First-principles data

- SnSe2, sheet: PBE0@PBE ionization potential 6.79 eV
- SrTaO3 [Pm-3m], on the lattice of BaTaO3: DFT (PBEsol) lowest q = 0 optical phonon frequency ν<sub>opt</sub> (minus sign if imaginary) 66.64 1/cm
- RhNi<sub>5</sub>Cu<sub>2</sub>Al<sub>8</sub> [Cmmm]: DFT (PBE) (remark: doubtful: it includes the strain energy of another functional's geometry) ΔE<sub>f</sub> -0.58 eV/atom
- h-LuFeO<sub>3</sub> [P6<sub>3</sub>cm], under uniaxial strain of -2.4% in the [0001] direction, other dimensions fixed: DFT (PBE) (remark: doubtful) DOS within ~0.4 eV of E<sub>F</sub> 0.537 states/eV per atom, DOS spin polarization near E<sub>F</sub> -16.07 %
- wurtzite gallium(III) arsenide: PBE+D3(BJ) Voigt–Reuss–Hill shear modulus 41.73 GPa, Young's modulus (Voigt–Reuss–Hill average) 103.7 GPa, energy relative to zinc blende 13.00 meV per atom; vs experimental value: GaAs (F-43m): shear modulus 46.6 GPa, Young's modulus 124 GPa
- WSiC<sub>2</sub> [P6<sub>3</sub>mc], biaxially strained by +3% in the (0001) plane: PET-OMat-S (machine-learned potential) mean atomic volume 12.2 Å³ per atom
- PdNiSi<sub>2</sub> [Pmn2<sub>1</sub>]: SevenNet-0 (machine-learned potential) (remark: doubtful: it relaxed to a cell whose proportions differ from the given one's by over 8%) ΔE<sub>f</sub> -0.50 eV/atom
- GaBAsSb [R3m], pressurized to 7.5 GPa: DFT-LDA mean atomic volume 17.5 Å³ per atom
- BaLaCr2O6 [Pmn21]: PBE+U ΔE<sub>f</sub> -2.83 eV/atom
- K<sub>2</sub>NaCl<sub>3</sub> [P-3m1], +1.5% equibiaxial strain in (0001), other strain components zero: r2SCAN meta-GGA calculated lowest direct band-gap energy E<sub>dir</sub> 5.718 eV
- ZrTaNb2N4 [P-6m2], -1.5% uniaxial strain along [0001]: DFT (PBEsol) calculated energy band gap 0.00 eV
- PtAgCuAl [Pmmm], +2% biaxial strain in the (001) plane: DFT-LDA calculated energy band gap 0.00 eV
- ordered In<sub>0.75</sub>Al<sub>0.25</sub>N [Cm]: DFT (PBEsol) mean atomic volume 14.1 Å³ per atom
- HgZnSeTe [R3m], -1% biaxial strain in the (10-10) plane: PET-MAD-S 1.6 (machine-learned potential) mean atomic volume 28.7 Å³ per atom
- AlGeSiO<sub>6</sub> [P2], biaxially strained by -0.8% in the (001) plane: PET-OMAD-S (machine-learned potential) strain energy 0.509 meV per atom, average in-plane stress (tensile positive) -0.663 GPa
- Ta<sub>3</sub>Ru<sub>5</sub>B<sub>2</sub> [P4/mbm]: DFT (PBE) DOS within ~0.4 eV of E<sub>F</sub> 0.250 states/eV per atom
- InAl<sub>5</sub>As<sub>2</sub>Sb<sub>4</sub> [P3m1]: DFT (PBEsol) conduction-band effective mass 0.07 m_e
- CsZnFeF6 [Imma]: PBE+U magnetic moment 0.00 Bohr magnetons per atom
- CdZnSSe [P3m1], +2% equibiaxial strain in (0001), other strain components zero: Stillinger-Weber (force field) lowest q = 0 optical phonon frequency ν<sub>opt</sub> (minus sign if imaginary) 92.43 1/cm
- CoAg<sub>2</sub> [Fm-3m]: optB86b-vdW (remark: doubtful: it includes the strain energy of another functional's geometry) ΔE<sub>f</sub> 0.76 eV/atom
- Hf2SSe3 [P3m1]: PET-MAD-S 1.6+D3(BJ) (machine-learned potential) ΔE<sub>f</sub> -1.63 eV/atom
- thallous iodide, freestanding sheet, under an in-plane biaxial strain of +3%: PBE0@PBE calculated energy band gap 4.34 eV
- MnGa [Pm-3m]: DFT (PBEsol) mean atomic volume 12.5 Å³ per atom
- KRbGe2O3 [R-3m]: DFT-LDA (remark: without LO-TO splitting) highest phonon wavenumber at q = 0 (without LO–TO splitting) 733 1/cm
- ReO3-type aluminum trifluoride, biaxially strained by -1% in the (001) plane: r2SCAN meta-GGA mass density 3.061 g/cm³, average nearest-neighbor distance 1.784 Å, min. F–1NN distance 1.778 Å, longest F–neighbour distance in the first coordination sphere 1.801 Å, out-of-plane strain ε<sub>⊥</sub> for the (001) orientation 0.270 %; vs experimental value: unstrained AlF3 (R-3c): density 3.07 g/cm³ (288 to 298 K)
- Sc<sub>4</sub>GaAl<sub>2</sub>N<sub>7</sub> [R3m]: PET-OMat-S+D3(BJ) (machine-learned potential) B<sub>0</sub> 219 GPa
- RuCo<sub>2</sub>NiSi<sub>8</sub> [P2/m]: DFT (PBE) lowest q = 0 optical phonon frequency ν<sub>opt</sub> (minus sign if imaginary) 64.14 1/cm
- 2H delafossite copper indium oxide: PET-OMat-S (machine-learned potential) mean atomic volume 14.2 Å³ per atom; vs experimental value: CuInO2 (R-3m): volume 13.60 Å³/atom (diffraction)
- FePtNi<sub>3</sub> [I4mm], biaxially strained by +1% in the (001) plane: DFT (PBE) mean atomic volume 12.3 Å³ per atom
- ZrTi<sub>2</sub>N<sub>3</sub> [P2/m]: DFT (PBEsol) mean atomic volume 10.2 Å³ per atom
- MnPtSb [F-43m]: AM05 DOS within ~0.2 eV of E<sub>F</sub> 0.266 states/eV per atom, mean carrier speed at the Fermi energy 7.813 10⁵ m/s, DOS spin polarization near E<sub>F</sub> 83.77 %, maximum site-projected spin moment 3.768 Bohr magnetons; vs experimental value: ordered moment 4.02 μB (for Mn, XMCD sum rules)
- Ba<sub>3</sub>WS<sub>6</sub> [Fm-3m], pressurized to 4.5 GPa: DFT (PBE) mean atomic volume 27.1 Å³ per atom